First-principles data

AgIn5Te8 (P-42m), As substituting for Te (next to 3 In), 1 in 16 / r2SCAN+D3(BJ) (remark: doubtful) / theoretical widest gap near the Fermi level 0.733 eV; vs lab value: undoped AgIn5Te8 (P-42m): band gap = 1.11 eV (optical)
Nb$_{3}$Co$_{8}$Al (P3m1, No. 156), neutral Nb on the Co site (Nb$_{\mathrm{Co}}$) (site 1 of 4), 36-atom supercell / PBEsol / mean outward shift of the defect site's first shell of neighbours 0.067 Å / largest shift of a host atom 0.086 Å
Y2Sc3In3N8 (C2/m) / TASK / theoretical widest gap near the Fermi level 2.291 eV / theoretical gap between filled and empty levels 2.291 eV
In2AlP2As (Cm), neutral Al vacancy (next to 1 As and 3 P), 36-atom cell / LDA / theoretical widest gap near the Fermi level 0.355 eV / theoretical gap between filled and empty levels 0.000 eV
vacancy-ordered double perovskite Rb2ZrCl6 (Fm-3m), (111) surface, 5.8 Å film / PBEsol / surface energy 0.06 J/m2
A15 Cr$_{3}$Ir, Zn-on-Ir substitution (Zn$_{\mathrm{Ir}}$), 1/8 substitution / optPBE-vdW / density of states within about 0.4 eV of the Fermi level 1.355 states/eV per atom
Ga2B5P6Sb (R3m), neutral Sb-on-Ga antisite (3-fold site), 42-atom cell / r2SCAN / mean outward shift of the defect site's first shell of neighbours 0.123 Å / largest shift of a host atom 0.515 Å
NiAs-type TiS, Se-on-S substitution (Se$_{\mathrm{S}}$), 12.5% Se-doped / r2SCAN / density of states within about 0.4 eV of the Fermi level 0.631 states/eV per atom
UCu2As2 (P-3m1), (11-20) surface, 4.0 Å film / rVV10 / density of states within about 0.2 eV of the Fermi level 0.968 states/eV per atom / spin polarisation near the Fermi level 81.68 % / largest spin moment on one atom 1.999 μB
V5Ir (Cmmm), (010) surface, 6.2 Å film / HSE06 / work function 4.77 eV
MgMnBi$_{2}$S$_{4}$Br$_{2}$ (C2/m, No. 12), (110) surface, 11.1 Å thick film / HSE06 (remark: not the ground state) / electron affinity 3.84 eV
TiRuAl2 (F-43m), neutral Ru-on-Al antisite (next to 4 Al and 4 Ru), 32-atom cell / r2SCAN (remark: doubtful: the moment doesn't fit the electron count, so bands are partly filled on this k-mesh) / net spin moment of the cell 4.852 μB / largest spin moment on one atom 1.545 μB